Computed values

formula	symmetry	case	theory	remark	heat of formation [eV per atom]	experiment
AlB2N3	#36	-	MACE-MPA-0+D3(BJ) (machine-learned potential)	-	-1.23	-
Sn2Li7	#65	-	PBE	-	-0.38	formation enthalpy -366 kJ/mol (taking Li₁₃Sn₅'s enthalpy from a CALPHAD assessment, at 298 K, from hydrogen sorption equilibria)
LaTaO4	P2/c	-	LAK	doubtful: it includes the strain energy of another functional's geometry	-3.64	-
GeSiO4	#4	-	PBEsol	-	-2.27	-
Zn3MgHg2Se6	#1	-	MACE-MPA-0 (machine-learned potential)	-	-0.63	-
BiSeI	Pnma	-	rev-vdW-DF2	-	-0.57	formation enthalpy -102.7 kJ/mol (powder, 298 K, EMF of concentration cells)
GeSn2N4	#122	-	LDA	-	-0.13	-
AuInSeTe	R3m	-	rev-vdW-DF2	doubtful: it includes the strain energy of another functional's geometry	-0.14	-
AlInO3	#160	-	MACE-MPA-0 (machine-learned potential)	-	-2.41	-
tetragonal FeTe	P4/nmm	sheet, 1 layer	PBE+D2	doubtful: it includes the strain energy of another functional's geometry	0.12	-
MoIr3	Pm-3m	-	PBEsol	-	-0.28	-
Mo2W2NbTa	#38	-	LDA	doubtful: it includes the strain energy of another functional's geometry	-0.07	-
In2GaAl3Sb6	C2	-	r²SCAN	doubtful: it includes the strain energy of another functional's geometry	-0.24	-
Sn4Ag3AuCuNi3	#10	-	PW91	doubtful: it includes the strain energy of another functional's geometry	0.00	-
Ge8S2Se3Te3	Pm	-	rVV10	-	-0.21	-
AlScO3	#161	-	r²SCAN	doubtful: it includes the strain energy of another functional's geometry	-3.52	-
K3Cs	#123	-	PBE+D3(BJ)	-	0.01	-
SnMg4SiO8	#216	-	r²SCAN	doubtful: it includes the strain energy of another functional's geometry	-2.78	-
YScAl4N6	Pm	-	r²SCAN	-	-1.47	-
GaAl2InO6	#8	-	PBE	-	-2.29	-
Ge2CSi3N8	#6	-	r²SCAN	doubtful	-0.52	-
MgCaC2N4	#12	-	PBEsol	-	-0.81	-
TiN	-	-	vdW-DF-C09	doubtful: it includes the strain energy of another functional's geometry	-2.26	formation enthalpy -336.6 kJ/mol (NaCl type)
SnSiO4	C2	-	PBE	-	-1.98	-
CuAu-type BiNa	-	-	PBEsol	-	-0.32	formation enthalpy -15.6 kcal/mol, or -0.338 eV/atom (298 K)
RuAl2	#225	-	PBE	doubtful: it includes the strain energy of another functional's geometry	-0.30	-
VTiSi4	#13	-	PBE	-	-0.50	-
BiI3	-	2D form	PBEsol	-	-0.67	-
Mg4ZnO5	C2/m	-	r²SCAN+rVV10	doubtful: it includes the strain energy of another functional's geometry	-2.74	-
Sn3Ag5Co4	#156	-	LDA	doubtful: it includes the strain energy of another functional's geometry	0.18	-
Pb2TeS	#123	-	r²SCAN	doubtful: it includes the strain energy of another functional's geometry	-0.49	-
Sb2SeTe2	#160	2D form, 1-layer-thick film	PBE+D3(BJ)	-	-0.07	-